First-principles data

We ran r²SCAN on ZrS2 (space group Fm-3m) and found that its ΔHf is -1.5 eV atom⁻¹. In experiments on ZrS2 (P-3m1), the formation enthalpy is -573 kJ/mol (powder, assessed value from the OECD NEA thermochemical review).
We ran GGA-PBEsol on Ni2ZrTi (space group Pm) (3/3 SL) and found that its ΔHf is -0.4 eV atom⁻¹.
We ran PBEsol+D3(BJ) on Ba2Zn (space group I4/mmm) (remark: doubtful: it includes the strain energy of another functional's geometry) and found that its ΔHf is -0.1 eV atom⁻¹.
We ran r²SCAN on YLuBi2O8 (space group C2) (1/1 SL) and found that its ΔHf is -2.2 eV atom⁻¹.